First-principles data

We ran PBEsol on HgSiBi2 (P3m1) and found that its volume is 33.9 Å³/atom.

We ran GFN1-xTB (tight binding) on In4GaP2As3 (R3m) (+1% biaxial strain in the (11-20) plane) and found that its volume is 26.5 Å³/atom.

We ran PET-OMAD-S (machine-learned potential) on PdCoSi2 (P21/m) (+1.5% uniaxial strain along [100]) and found that its volume is 13.0 Å³/atom.

We ran PBEsol on CoZnTe2 (No. 160) and found that its volume is 25.1 Å³/atom.

When VTa2CN2 (No. 156) is calculated with LDA, the volume is 9.9 Å³/atom.

We ran MACE-MPA-0 (machine-learned potential) on ordered Sn0.125Si0.875 (No. 215) and found that its volume is 22.2 Å³/atom.

When CsRbSnI6 (No. 129) is calculated with PBEsol, the volume is 42.3 Å³/atom.

When Mg3H4O5 (No. 164) (uniaxially strained by +1.6% along [1-100]) is calculated with PBE+D3(BJ), the volume is 8.3 Å³/atom.

When TlInS2-III is calculated with PBEsol, the volume is 23.2 Å³/atom. Measurements on it find a volume of 23.43 Å³/atom (diffraction).

We ran MACE-MPA-0+D3(BJ) (machine-learned potential) on SnSi2O6 (No. 5) (uniaxially strained by -1% along [100]) and found that its volume is 14.0 Å³/atom.

We ran PBE on Fe2CoNi (No. 123) (-0.75% (001) biaxial strain) and found that its volume is 11.5 Å³/atom.

When Sc4Te3 (No. 166) is calculated with PBE+D3(BJ), the volume is 24.9 Å³/atom.

When anti-NiAs-type NbN is calculated with LDA, the volume is 10.2 Å³/atom. In experiments on NbN (P63/mmc), the volume is 10.55 Å³/atom (diffraction).

We ran PBEsol on Ba2In2O5 (Ima2) (-1% uniaxial strain along [100]) and found that its volume is 16.8 Å³/atom. As measured, unstrained Ba2In2O5 (Ima2) has a volume of 16.97 Å³/atom (diffraction).

When ordered Si0.5Sn0.5 (No. 164) is calculated with GFN1-xTB (tight binding), the volume is 26.4 Å³/atom.

We ran PET-OMat-S+D3(BJ) (machine-learned potential) on BiSb3Se2Te4 (R3m) and found that its volume is 30.5 Å³/atom.

When Pr2CrIr5C2 (No. 127) is calculated with PBE, the volume is 15.3 Å³/atom.

We ran r²SCAN on TiNbRu4Al2 (No. 123) and found that its volume is 14.2 Å³/atom.

We ran PBEsol on hexagonal InGaO3 (P63/mmc) and found that its volume is 11.6 Å³/atom. As measured, InGaO3 (P63/mmc) has a volume of 11.42 Å³/atom (diffraction).

When Al4P2AsSb (Pmm2) (+3% uniaxial strain along [001]) is calculated with GFN1-xTB (tight binding), the volume is 22.4 Å³/atom.

We ran PBEsol on CsTlF2 (No. 123) and found that its volume is 23.8 Å³/atom.

When MgGeN2 (No. 160) (-2% (0001) biaxial strain) is calculated with PBE, the volume is 11.9 Å³/atom.

When Ti2P4Te (No. 187) is calculated with PET-OMAD-S (machine-learned potential), the volume is 23.8 Å³/atom.

When Cs2RbI3 (No. 139) is calculated with PBE, the volume is 58.1 Å³/atom.

When RbThCuS3 (Cmcm) is calculated with PBEsol, the volume is 25.5 Å³/atom.

When ordered Mg0.2Cd0.8O (No. 186) is calculated with PET-MAD-S 1.6 (machine-learned potential), the volume is 15.4 Å³/atom.

We ran r²SCAN on zinc blende FeN (-1.2% (001) biaxial strain) and found that its volume is 9.2 Å³/atom. Experimentally, unstrained FeN (F-43m) has a volume of 9.99 Å³/atom (diffraction).

We ran PBEsol on Ge2SiN4 (No. 122) and found that its volume is 10.8 Å³/atom.

When Sr2HfTiO6 (Amm2) (-1.5% biaxial strain in the (100) plane) is calculated with PBE, the volume is 13.2 Å³/atom.

We ran PBEsol on CuGaI4 (No. 82) (+2.25% (001) biaxial strain) and found that its volume is 36.4 Å³/atom. Experiment gives unstrained CuGaI4 (I-4) a volume of 35.91 Å³/atom (diffraction).

We ran AM05 on Ba2AlTaO6 (No. 123) and found that its volume is 12.8 Å³/atom.

We ran PBE on spinel Co2AlO4 and found that its volume is 10.0 Å³/atom.